{"formula": "LaAgTi2O6", "sg": "#123", "case": "(001) plane strained biaxially by +1.2%", "xc": "GGA-PBE", "remark": "doubtful", "electron effective mass m* [m₀]": 0.67}
{"formula": "L10 VIr", "sg": "P4/mmm", "xc": "revPBE", "volume per atom [Å^3/atom]": 14.1, "experimental value": "volume 14.00 Å³/atom (diffraction)"}
{"formula": "DyZrFeSn4", "sg": "#63", "xc": "GGA-PBE", "ΔEf [eV/atom]": -0.35}
{"formula": "SrSnBr4", "sg": "#129", "case": "at a pressure of 4 GPa", "xc": "optB88-vdW", "volume per atom [Å^3/atom]": 27.2}
{"formula": "InBP2", "sg": "P-4m2", "xc": "GGA-PBE", "K0 [GPa]": 92}
{"formula": "AlN", "sg": "#216", "case": "(111) plane strained biaxially by +2%", "xc": "PBE0", "theoretical band gap [eV]": 5.11, "experimental value": "unstrained AlN (zincblende, F-43m): band gap 5.34 eV"}
{"formula": "TaW2MoSe8", "sg": "#156", "case": "(0001) plane strained biaxially by -1.2%", "xc": "PBE+D3(BJ)", "lattice parameter a [Å]": 3.278, "c [Å]": 25.53, "calculated density [g/cc]": 8.922, "average nearest-neighbor distance ⟨dNN⟩ [Å]": 2.541, "shortest bond length from Se to its first coordination sphere [Å]": 2.527, "maximum first-shell Se–neighbour separation r_max [Å]": 2.568}
{"formula": "Ag", "sg": "#229", "xc": "DFT-LDA", "volume per atom [Å^3/atom]": 16.1, "experimental value": "Ag (Fm-3m): volume 17.06 Å³/atom (diffraction)"}